First-principles data

We ran PBE+U on NaMn2F7 (space group Cmmm, no. 65) and found that its lattice parameter along the a axis is 6.202 Å, its b-axis length is 11.85 Å and its c lattice constant is 3.827 Å.
When KTiOTe (space group Pmm2, no. 25) is calculated with PBE, the lattice parameter along the a axis is 3.611 Å, the b-axis length is 4.825 Å, the c lattice constant is 6.327 Å, the density is 3.473 g/cm^3, the mean nearest-neighbour distance is 2.347 Å and the minimum first-shell coordination distance d_min of Ti is 1.935 Å.
When Sb2VMoO8 (space group Pc, no. 7) is calculated with PBE+U, the lattice parameter along the a axis is 4.827 Å, the b-axis length is 5.567 Å, the c lattice constant is 12.27 Å and the interaxial angle β in the conventional cell is 109.0 deg.
We ran r²SCAN on BaCaMg4P4 (space group P2/m, no. 10) ((100) plane strained biaxially by +2%) and found that its lattice parameter along the a axis is 7.226 Å, its b-axis length is 4.381 Å, its c lattice constant is 7.604 Å, its density is 2.749 g/cm^3, its mean nearest-neighbour distance is 2.703 Å and its minimum first-shell coordination distance d_min of Ba is 3.209 Å.
When PdNi4 (space group R-3m, no. 166) (ferromagnetic configuration) is calculated with PBEsol, the lattice parameter along the a axis is 2.547 Å, the c lattice constant is 30.47 Å, the density is 9.933 g/cm^3 and the mean nearest-neighbour distance is 2.454 Å.
When GeBiSbTe4 (space group C2/m, no. 12) ((010) plane strained biaxially by +0.5%) is calculated with r²SCAN, the lattice parameter along the a axis is 26.86 Å, the b-axis length is 4.287 Å, the c lattice constant is 7.563 Å, the density is 7.006 g/cm^3, the mean nearest-neighbour distance is 2.999 Å and the minimum first-shell coordination distance d_min of Ge is 2.954 Å.
Experiment gives Cs4Au6S5 (P31m) a = 10.243 Å (single crystal, single-crystal X-ray diffraction). We ran PBEsol on Cs4Au6S5 (space group P31m, no. 157) and found that its lattice parameter along the a axis is 10.26 Å, its c lattice constant is 5.335 Å, its density is 6.399 g/cm^3, its mean nearest-neighbour distance is 2.633 Å, its minimum first-shell coordination distance d_min of Cs is 3.500 Å and its maximum distance from Cs to its first-shell neighbors is 4.468 Å.
We ran PBEsol on CrMn2Ni3P3 (space group Amm2, no. 38) ((010) plane strained biaxially by -2%) and found that its lattice parameter along the a axis is 3.369 Å, its b-axis length is 10.17 Å, its c lattice constant is 5.713 Å, its density is 7.308 g/cm^3, its mean nearest-neighbour distance is 2.229 Å and its minimum first-shell coordination distance d_min of Mn is 2.327 Å.
We ran PBEsol on Ru2ZrTiN4 (space group Cmmm) (at 2 GPa) and found that its lattice parameter along the a axis is 6.131 Å, its b-axis length is 8.598 Å, its c lattice constant is 3.035 Å, its density is 8.246 g/cm^3, its mean nearest-neighbour distance is 2.114 Å and its average Ru-site bond length (6 nearest neighbors) is 2.156 Å.
Experiment gives unstrained MnTe (NiAs type, P63/mmc) a = 4.132, c = 6.712 Å. Experiment gives unstrained MnTe (hexagonal, P63/mmc) a density of 6 g/cm³ (298 K). We ran PBEsol on manganese(II) telluride (space group P6_3/mmc, no. 194) ((11-20) plane strained biaxially by +2%) and found that its lattice parameter along the a axis is 4.019 Å, its density is 6.980 g/cm^3, its mean nearest-neighbour distance is 2.781 Å, its minimum first-shell coordination distance d_min of Mn is 2.781 Å and its out-of-plane strain normal to (11-20) is -1.232 %.
When CuGe3Te4 (space group Cmmm, no. 65) (4 GPa) is calculated with PBE, the lattice parameter along the a axis is 8.081 Å, the b-axis length is 11.49 Å, the c lattice constant is 4.064 Å, the density is 6.970 g/cm^3, the mean nearest-neighbour distance is 2.829 Å and the minimum first-shell coordination distance d_min of Cu is 2.788 Å.
We ran PBEsol on a two-dimensional (2D) nanosheet of InGaSSe and found that its lattice parameter along the a axis is 3.788 Å, its mean nearest-neighbour distance is 2.490 Å and its out-of-plane distance between the outermost atoms is 4.989 Å.
When SnHgSeTe (space group Pmm2, no. 25) (ε_[001] = -2%, uniaxial) is calculated with r²SCAN, the lattice parameter along the a axis is 4.456 Å, the b-axis length is 5.787 Å, the c lattice constant is 4.469 Å, the density is 7.577 g/cm^3, the mean nearest-neighbour distance is 2.847 Å and the minimum first-shell coordination distance d_min of Sn is 2.894 Å.
When MnPt2CoB2 (space group Cm, no. 8) is calculated with PBEsol, the lattice parameter along the a axis is 7.501 Å, the b-axis length is 4.513 Å, the c lattice constant is 5.299 Å, the density is 13.68 g/cm^3, the mean nearest-neighbour distance is 2.106 Å and the interaxial angle β in the conventional cell is 134.6 deg.
We ran PBEsol on InAl3P2As2 (space group R3m, no. 160) ((0001) plane strained biaxially by -2.25%) and found that its lattice parameter along the a axis is 3.925 Å, its c lattice constant is 79.64 Å, its density is 3.821 g/cm^3, its mean nearest-neighbour distance is 2.399 Å, its minimum first-shell coordination distance d_min of As is 2.424 Å and its maximum distance from As to its first-shell neighbors is 2.615 Å.
Experimentally, unstrained LaPd5 (P6/mmm) has a = 5.3, c = 4.431 Å (diffraction). We ran r²SCAN on LaPd5 (space group P6/mmm) (-1.5% biaxial strain in the (0001) plane) and found that its lattice parameter along the a axis is 5.268 Å, its c lattice constant is 4.531 Å, its density is 10.23 g/cm^3, its mean nearest-neighbour distance is 2.733 Å, its minimum first-shell coordination distance d_min of Pd is 2.634 Å and its maximum distance from Pd to its first-shell neighbors is 2.728 Å.